formula & symmetry & system & functional & remark & result & experiment \\
\hline
YZn2Si2 & No. 12 & - & DFT-PBEsol & - & atomic volume 16.9 Å^3/atom & - \\
Co4FeNi3 & No. 229 & - & DFT (r2SCAN) & without LO-TO splitting & highest-frequency Γ mode without LO–TO splitting 301 1/cm & - \\
InGa2BAs3P & No. 8 & - & DFT-PBEsol & doubtful: the gap is so narrow that the bands may be crossed or inverted & calculated bandgap 0.06 eV & - \\
SrCd2PtPb & No. 107 & using the SrMg2PtPb cell parameters & DFT (r2SCAN) & - & mean nearest-neighbour distance 2.851 Å; mean distance d_avg of the 8 nearest atoms from the Cd site 3.038 Å & - \\
Cs3RbHFBr2 & No. 6 & - & DFT (r2SCAN) & - & static ε_r 8.4 & - \\
Ca2AuAs & No. 225 & using the Ca2AuSb cell parameters & hybrid DFT (HSE06) & - & calculated bandgap 0.31 eV & - \\
Fe7Ga & No. 139 & (110) biaxial strain, ε = +1.5% & OFR2 & - & DOS within ~0.2 eV of E_F 0.529 states/eV per atom; spin polarization near E_F -20.95 %; maximum site-projected spin moment 2.481 Bohr magnetons & - \\
Ge2Sn4SiC & No. 38 & +1.6% [100] uniaxial strain & PET-MAD-S 1.6 (machine-learned potential) & - & atomic volume 25.2 Å^3/atom & - \\
Pb2CdSe2Te & No. 164 & - & DFT (r2SCAN) & - & hole effective mass m_h* harmonically averaged over directions 0.510 m_0 & - \\
ordered Sr0.75Ba0.25S & No. 123 & - & MACE-MPA-0+D3(BJ) (machine-learned potential) & - & elastic stiffness coefficient c44 24.02 GPa; Poisson's ratio from the Hill-averaged bulk and shear moduli 0.232; longitudinal wave velocity of the polycrystalline aggregate 4.854 km s⁻¹; transverse wave speed c_T in a polycrystalline solid 2.869 km s⁻¹; elastic-constant Debye temperature T_D 309.9 K & - \\
YTlSe2 & No. 194 & - & SCAN & - & atomic volume 28.9 Å^3/atom & - \\
Sn4CdSeTe4 & No. 160 & - & HSE12 & - & electron effective mass m* 0.15 m_0 & - \\
BaIrRh & Imma & - & hybrid DFT (HSE06) & - & DOS within ~0.2 eV of E_F 0.594 states/eV per atom; G_H 45.09 GPa; E_VRH 120.7 GPa; Poisson's ratio from the Hill-averaged bulk and shear moduli 0.338; longitudinal wave velocity of the polycrystalline aggregate 3.924 km s⁻¹; transverse wave speed c_T in a polycrystalline solid 1.941 km s⁻¹ & - \\
geikielite (MgTiO3) & R-3 & +1% biaxial strain in the (11-20) plane & DFT (LDA) & - & atomic volume 10.1 Å^3/atom & unstrained MgTiO3 (R-3): volume = 10.25 Å³/atom (diffraction) \\
PtCu3 & No. 12 & - & DFT-PBEsol & without LO-TO splitting & highest-frequency Γ mode without LO–TO splitting 253 1/cm & - \\
Y2ScZrP4 & No. 10 & - & revTPSS & doubtful: it includes the strain energy of another functional's geometry & formation energy -1.63 eV atom⁻¹ & - \\